Computed values

1. barium bismuth aluminum oxide BaBi2Al2O7 (R32), uniaxial [0001] strain of -3%, laterally clamped: HSE06 calculated minimum vertical band gap 4.713 eV, strain energy per atom 4.955 meV per atom, σ_uniaxial (tensile > 0) -2.683 GPa
2. strontium scandium gold oxide Sr2ScAuO6 (Fm-3m), at 3 GPa: PBEsol (remark: doubtful) hole conductivity effective mass (directional harmonic mean) 2.068 m_0
3. Zn2TeSe (P-4m2): PBEsol electron effective mass 0.08 m_0
4. GaSF (P3m1): QSGW calculated minimum vertical band gap 6.150 eV
5. Ga6AlAs6Sb (R3m): PET-OMat-S+D3(BJ) (machine-learned potential) elastic stiffness c44 33.20 GPa, ν (Hill average) 0.252, theoretical Vickers hardness (Hv, empirical model) 5.662 GPa, isotropic aggregate VP 4.715 km s⁻¹, speed of sound (shear waves, polycrystal) 2.716 km s⁻¹, θD^el 312.5 K
6. LiSnNO (Pmmn): PBEsol bulk modulus 115 GPa
7. NiZn2In intermetallic (P63/mmc): HSE06 electronic density of states near the Fermi level (within about 0.2 eV) 0.216 states/eV per atom
8. Ti2Pt3 intermetallic (Cmcm): PBEsol electronic density of states near the Fermi level (within about 0.2 eV) 0.648 states/eV per atom
9. FeCo7 intermetallic (Pmmm): PBEsol volume per atom 10.5 Å³ per atom
10. Mg3ZnSTe3 (R3m): PET-OMat-S (machine-learned potential) lowest optical phonon frequency at Γ (imaginary shown as negative) 55.69 1/cm
11. Ca2PdCuP2 (P-6m2): SCAN enthalpy of formation -1.06 eV atom⁻¹
12. CuAs2O4 (P42/mbc): r2SCAN magnetization M 0.14 μB per atom [measured: net moment = 0.15 μB/atom (at 1.85 K, by SQUID magnetometry, on randomly oriented crystals)]